Simulation summary

## NaTiSi₂O₆ [C2/c], +1.5% uniaxial strain along [100], other dimensions held
DFT (PBE) results
largest local magnetic moment (spin contribution): 0.837 Bohr magnetons
total energy per atom referenced to zero strain: 1.292 meV/atom
axial stress under uniaxial loading (tensile positive): 2.869 GPa

## β-erbium dihydride
DFT (PBEsol) results
remark: doubtful: the run may have ended in a false, metastable or unconverged electronic or spin state
magnetic moment: 0.81 μ_B/atom

## bismuth phosphate (BiPO₄) [Cmcm], at 6 GPa
PW91 results
calculated lowest direct band-gap energy E_dir: 4.306 eV

## LaCrGe3 [P63/mmc], +3% biaxial strain in the (11-20) plane
DFT (PBEsol) results
magnetic moment: 0.34 μ_B/atom
lab value: unstrained LaCrGe3 (hexagonal, P63/mmc): saturation moment per atom = 0.25 μB

## NbMo₂Se₄ [C2/m], +2% uniaxial strain along [001]
DFT (PBEsol) results
near-Fermi-level density of states (DOS, window half-width ≈ 0.2 eV): 0.541 states/eV per atom
total energy per atom referenced to zero strain: 2.735 meV/atom
axial stress under uniaxial loading (tensile positive): 2.658 GPa

## HfVSe₄, sheet
DFT (PBEsol) results
vacuum work function: 5.35 eV

## RuCo5Ni [Cm], +2.4% uniaxial strain along [010], other dimensions held
PET-OMat-S (machine-learned potential) results
total energy per atom referenced to zero strain: 6.380 meV/atom
axial stress under uniaxial loading (tensile positive): 7.280 GPa

## YCo₂Ge₂ [I4/mmm]
r2SCAN meta-GGA results
near-Fermi-level density of states (DOS, window half-width ≈ 0.2 eV): 0.483 states/eV per atom

## half-Heusler TaFeSb, +3% uniaxial strain along [110]
DFT (PBE) results
lowest optical phonon frequency at Γ (imaginary shown as negative): 163.5 cm-1
one-third of the trace of the high-frequency dielectric tensor: 21.73
zero-frequency electronic refractive index (directional average): 4.661

## Bi₄Se₃Te₃ [P2/m]
PBE+D3(BJ) results
ΔE_f: -0.31 eV atom⁻¹

## In₂GaAs₃ [P3m1], on the lattice of In2GaSb3
DFT (PBEsol) results
calculated energy band gap: 0.00 eV

## HgMgSeTe [P4/mmm]
PET-OMat-S (machine-learned potential) results
remark: without LO-TO splitting
maximum zone-center phonon frequency (no LO-TO splitting): 171 cm-1

## MgCd₂BeTe₄ [Cm]
MACE-MPA-0+D3(BJ) (machine-learned potential) results
Hill shear modulus: 13.54 GPa
Young's modulus (Voigt–Reuss–Hill average): 37.01 GPa
ν (Hill average): 0.367
polycrystalline P-wave velocity: 3.534 km s⁻¹
transverse wave speed c_T in a polycrystalline solid: 1.622 km s⁻¹
Θ_D (elastic): 173.2 K

## ScGaZnO₄ [R3m], on the lattice of InGaZnO4
HSE06 hybrid DFT results
calculated energy band gap: 4.00 eV

## Mn₂ZrTiO₆ [R3]
DFT-LDA results
remark: not the ground state; doubtful: it includes the strain energy of another functional's geometry
ΔE_f: -2.75 eV atom⁻¹

## HfZr3O8 [C222]
r2SCAN meta-GGA results
ΔE_f: -3.72 eV atom⁻¹

## MgAl₂HfO₆ [P3̄m1]
DFT (PBEsol) results
ΔE_f: -2.97 eV atom⁻¹

## In2GaAl2N5 [R3m]
PBE+D3(BJ) results
directional harmonic mean hole mass ⟨1/m_h*⟩⁻¹: 0.471 m0

## SnSiO₄ [Pmn2₁], -2.4% biaxial strain in the (001) plane
DFT (PBE) results
average volume per atom: 10.0 Å³/atom

## Sc2CS [P3m1], -2.25% biaxial strain in the (0001) plane
DFT (PBE) results
relative change in the (0001) interplanar spacing: 2.252 %

## TiSiC₂ [P3m1]
PET-OMat-S (machine-learned potential) results
Hill shear modulus: 78.67 GPa
Young's modulus (Voigt–Reuss–Hill average): 205.3 GPa
C11: 323.1 GPa
C12: 105.5 GPa
C13: 97.08 GPa
C33: 330.0 GPa

## Li2PtF6 [P42/mnm]
DFT (PBEsol) results
average volume per atom: 10.9 Å³/atom
lab value: volume = 10.93 Å³/atom (150 K, diffraction)

## Mg₂SnSiN₄ [I4̄], +3% biaxial strain in the (001) plane
HSE06@PBE results
calculated lowest direct band-gap energy E_dir: 3.542 eV

## low cristobalite (silica)
optB88-vdW results
lowest optical phonon frequency at Γ (imaginary shown as negative): 77.60 cm-1